PBEsol gives D019 MoCo<sub>3</sub> an atomic volume of 11.1 Å^3/atom. When it is measured, the volume is 11.69 Å³/atom (diffraction).

WC gives monoclinic Cs<sub>4</sub>MgCdGe<sub>2</sub> in C2/m a computed VBM–CBM gap of 0.21 eV.

HSE06 predicts that MnFe8Ni3 in Pmmm (at 7.5 GPa) has an atomic volume of 11.7 Å^3/atom.

BLYP predicts that monoclinic CrCo<sub>2</sub>Te<sub>4</sub> in C2/m has a total magnetic moment per atom of 0.55 μB/atom.

PBEsol predicts that monoclinic VZr<sub>5</sub>C<sub>6</sub> in C2/m (constrained to the HfZr<sub>5</sub>C<sub>6</sub> lattice) has a computed VBM–CBM gap of 0.00 eV.

PBEsol predicts that monoclinic Ca<sub>5</sub>Mg in C2/m has a Debye temperature (elastic) of 218.7 K.

r2SCAN+D3(BJ) predicts that triclinic C<sub>15</sub>H<sub>10</sub>O<sub>2</sub> in P-1 (pressure: 1.5 GPa) (remark: doubtful) has an effective mass of electrons of 2.77 m₀.

r2SCAN gives Al3As7GaInY2 in Cm an atomic volume of 26.4 Å^3/atom.

PET-OMat-S (machine-learned potential) predicts that trigonal CoCu in P-3m1 has a B<sub>0</sub> of 165 GPa.

HSE06 gives monoclinic In<sub>2</sub>BiSb in P2<sub>1</sub>/m a computed VBM–CBM gap of 0.00 eV.

r2SCAN+rVV10 predicts that monoclinic Ti<sub>2</sub>WMoSe<sub>8</sub> in Cm has an enthalpy of formation of -0.86 eV atom⁻¹.

PBEsol predicts that monoclinic RuCu<sub>2</sub>O<sub>2</sub>F<sub>4</sub> in C2/m has an enthalpy of formation of -1.20 eV atom⁻¹.

PET-MAD-S 1.6 (machine-learned potential) gives monoclinic Mg<sub>4</sub>ZnSe<sub>2</sub>Te<sub>3</sub> in Cm (remark: without LO-TO splitting) a highest-frequency Γ mode without LO–TO splitting of 300 cm-1.

r2SCAN predicts that wurtzite-stannite Cu2ZnGeS4 in Pmn21 (+0.8% uniaxial strain along [010]) has an atomic volume of 18.6 Å^3/atom.

HSE06+D3 predicts that TeAsI in P21/m (+2.4% biaxial strain in the (100) plane, other dimensions held) has a computed VBM–CBM gap of 1.33 eV.

r2SCAN gives tetragonal BeMnS<sub>2</sub> in I-42d (pressure: 4.5 GPa) a unit-cell edge length a of 5.215 Å, a unit-cell parameter c of 9.791 Å, a density ρ of 3.195 g/cm³, an average nearest-neighbor distance ⟨d<sub>NN</sub>⟩ of 2.154 Å, a d<sub>min</sub>(S–first shell) of 2.086 Å and a maximum distance from S to its first-shell neighbors of 2.355 Å.

HSE06 predicts that CrMnAs2 in Pmn21 (remark: doubtful: it relaxed to a cell whose proportions differ from the given one's by over 8%) has a total magnetic moment per atom of 1.75 μB/atom.

SevenNet-0 (machine-learned potential) predicts that rhombohedral BaIrF<sub>6</sub> in R-3m (under uniaxial strain of +3% in the [11-20] direction) has an energy difference ΔE with respect to the unstrained lattice of 1.084 meV/atom and a stress along the uniaxial loading direction (positive for tension) of 0.751 GPa.

TM predicts that TlPtPO6 in #149 has an enthalpy of formation of -1.20 eV atom⁻¹.

HSE06 predicts that hexagonal Fe<sub>3</sub>Sn in P6<sub>3</sub>/mmc has a D(E) averaged from about 0.2 eV below to about 0.2 eV above E<sub>F</sub> of 0.315 states/eV per atom, a DOS spin polarization near E<sub>F</sub> of -23.87 % and a highest spin magnetic moment among all atomic sites of 3.076 μ_B. As measured, it has an ordered moment of 2.2 μB (for Fe, saturation magnetisation).

r2SCAN predicts that Fe2Ru9Ag in P4/mmm (remark: doubtful) has a density ρ of 11.42 g/cm³, an average nearest-neighbor distance ⟨d<sub>NN</sub>⟩ of 2.639 Å, a unit-cell edge length a of 3.801 Å, a unit-cell parameter c of 11.37 Å and an average of the 12 shortest interatomic distances from the Ag site of 2.738 Å.

HSE06 predicts that triclinic TaNb<sub>2</sub>Si<sub>6</sub> in P1 (remark: doubtful: it includes the strain energy of another functional's geometry) has an enthalpy of formation of -0.60 eV atom⁻¹.

PET-OMAD-S+D3(BJ) (machine-learned potential) gives monoclinic AlGaS<sub>2</sub> in Cm a B<sub>0</sub> of 42 GPa.

HSE06 gives K2Cd2STeSe in Cm (-0.75% biaxial strain in the (001) plane) a unit-cell edge length a of 14.61 Å, a lattice parameter b of 4.432 Å, a unit-cell parameter c of 8.166 Å, a density ρ of 4.018 g/cm³, an average nearest-neighbor distance ⟨d<sub>NN</sub>⟩ of 2.759 Å and a d<sub>min</sub>(Se–first shell) of 2.707 Å.